Simulation summary

* monoclinic GeO8SiZr2 [Pm, no. 6]: rigid-ion Morse (force field) cell volume per atom 10.8 Å³/atom
* B5P3As2 [R3m], +2% biaxial strain in the (0001) plane: LDA electron band mass 0.34 m0
* FeNiB [Amm2], +1.5% uniaxial strain along [001]: GGA-PBE lattice parameter along the a axis 4.201 Å, b lattice parameter 7.074 Å, unit-cell edge length c 7.233 Å, crystallographic density Dx 7.747 g/cm3, ⟨dNN⟩ 2.133 Å, shortest Fe–X distance (X in the first shell) 2.149 Å
* L12 Fe3Pd [Pm-3m, no. 221]: GGA-PBEsol lattice parameter along the a axis 3.670 Å, crystallographic density Dx 9.201 g/cm3, ⟨dNN⟩ 2.595 Å [measured: a = 3.818 Å (diffraction)]
* orthorhombic NaLaHf2O6 (sodium lanthanum hafnium oxide) [Amm2, no. 38]: GGA-PBE lowest optical-branch frequency at the BZ center (negative for an imaginary mode) -45.01 cm-1
* trigonal NbHfS4 (niobium hafnium sulfide) [P-3m1, no. 164]: r²SCAN+D3(BJ) heat of formation -1.54 eV atom⁻¹
* rhombohedral C5Si3Ti2 [R3m, no. 160]: PET-OMat-S (machine-learned potential) Voigt–Reuss–Hill shear modulus 86.02 GPa, E_Hill 222.6 GPa, second-order elastic constant C11 335.9 GPa, second-order elastic constant C12 90.83 GPa, second-order elastic constant C13 104.5 GPa, second-order elastic constant C33 349.4 GPa
* Cl2P2TiZr, freestanding sheet: HSE calculated band gap 2.48 eV
* Ga6AlN3As4 [R3m]: PBE+D3(BJ) calculated band gap 0.00 eV
* delafossite ScCuO2 [R-3m], at 1.5 GPa: r²SCAN cell volume per atom 12.7 Å³/atom [measured: ScCuO2 (R-3m) at ambient pressure: volume = 12.75 Å³/atom (diffraction)]
* monoclinic Se8SiTi3 [C2/m, no. 12]: GGA-PBEsol shortest Ti–X distance (X in the first shell) 2.470 Å, longest Ti bond length in the first coordination shell 2.574 Å
* rhombohedral Au2I3 (gold iodide) [R-3c, no. 167], at 8 GPa: AM05 density of states within about 0.2 eV of the Fermi energy 0.674 states/eV per atom